First-principles data

According to HSE12, C15 TiCo2 (Fd-3m) (+2% biaxial strain in the (110) plane) has a volume of 12 Å³ per atom. As measured, unstrained TiCo2 (Fd-3m) has a volume of 12.55 Å³/atom (diffraction).

According to OFR2, cubic aluminum orthotantalate (AlTaO4) (No. 216) has a volume of 24 Å³ per atom. Experimentally, AlTaO4 (C2/m) has a volume of 11.73 Å³/atom (diffraction).

At the PBEsol level, tetragonal Cu2NiSi (No. 139) shows a volume of 11 Å³ per atom.

According to LDA, orthorhombic TiAg2Cs2Te4 (No. 21) has a volume of 32 Å³ per atom.

According to MACE-MPA-0 (machine-learned potential), monoclinic Pb2Y (No. 11) has a volume of 29 Å³ per atom. As measured, Pb2Y (Cmcm) has a volume of 27.77 Å³/atom (diffraction).

According to LDA, monoclinic AlGaB2N4 (No. 6) (+3% (010) biaxial strain) has a volume of 8 Å³ per atom.

At the SOGGA level, rhombohedral SnLiAs (No. 166) (-1% (10-10) biaxial strain) shows a volume of 21 Å³ per atom.

According to PBEsol, tetragonal Cd3BeO4 (No. 121) has a volume of 13 Å³ per atom.

At the WC level, monoclinic ZnMgGeSe2S2 (No. 5) shows a volume of 23 Å³ per atom.

At the PET-OMat-S (machine-learned potential) level, hexagonal SnCoO2 (No. 194) shows a volume of 13 Å³ per atom.

According to BEEF-vdW, monoclinic PdZr2Si2 (No. 12) has a volume of 17 Å³ per atom.

At the PET-OMat-S (machine-learned potential) level, monoclinic NiIr3Co (No. 8) shows a volume of 13 Å³ per atom.

At the HSE06 level, rhombohedral Ag2PdBa (No. 166) shows a volume of 27 Å³ per atom.

At the r2SCAN+D3(BJ)-ATM level, tetragonal strontium zirconium trioxide (No. 140) shows a volume of 14 Å³ per atom. In the lab, SrZrO3 (Pnma) shows a volume of 13.79 Å³/atom (diffraction).

At the TM level, YMn2SiP (I4mm) shows a volume of 15 Å³ per atom.

At the HSE06+D3 level, triclinic HfS2BrCl (No. 1) shows a volume of 25 Å³ per atom.

At the PBEsol level, half-Heusler BiCoHf (No. 216) shows a volume of 19 Å³ per atom.

At the EAM (force field) level, orthorhombic Cu3Ni (No. 47) shows a volume of 12 Å³ per atom.

At the SevenNet-l3i5 (machine-learned potential) level, rhombohedral AlGa3In3As7 (No. 160) shows a volume of 26 Å³ per atom.

At the SCAN+rVV10 level, orthorhombic GaInAl2PSb3 (No. 38) shows a volume of 28 Å³ per atom.

According to HSE06, SrIr2In2 (I4/mmm) has a volume of 22 Å³ per atom.

According to r²SCAN, AlB2N3 (P3m1) (at 1.5 GPa) has a volume of 7 Å³ per atom.

At the MACE-MPA-0 (machine-learned potential) level, tetragonal ZrSc4Zn (No. 123) shows a volume of 23 Å³ per atom.

According to SevenNet-l3i5 (machine-learned potential), hexagonal GaPt2Ti (No. 194) has a volume of 16 Å³ per atom.

At the TM level, C54 TiSi2 (Fddd) (+1.2% uniaxial strain along [100]) shows a volume of 14 Å³ per atom. When unstrained TiSi2 (Fddd) is measured, the volume is 14.14 Å³/atom (diffraction).

At the rVV10 level, monoclinic Sn2CdI3Br3 (No. 8) shows a volume of 36 Å³ per atom.

According to r2SCAN+rVV10, rhombohedral BiLiKCs (No. 160) has a volume of 42 Å³ per atom.

According to PBEsol, trigonal AlGa4BAs6 (No. 156) has a volume of 21 Å³ per atom.

According to r²SCAN, orthorhombic AuNa2RbO2 (No. 58) has a volume of 19 Å³ per atom. Experiment gives AuNa2RbO2 (Pnnm) a volume of 18.90 Å³/atom (diffraction).

According to WC, β-AuTi3 has a volume of 16 Å³ per atom. Experiment gives it a volume of 16.54 Å³/atom (diffraction).

According to PET-OMAD-S (machine-learned potential), LiAu (P4/nmm) (4 + 4 superlattice) has a volume of 17 Å³ per atom.

At the r²SCAN level, monoclinic Rh4As4SO3 (No. 8) shows a volume of 15 Å³ per atom.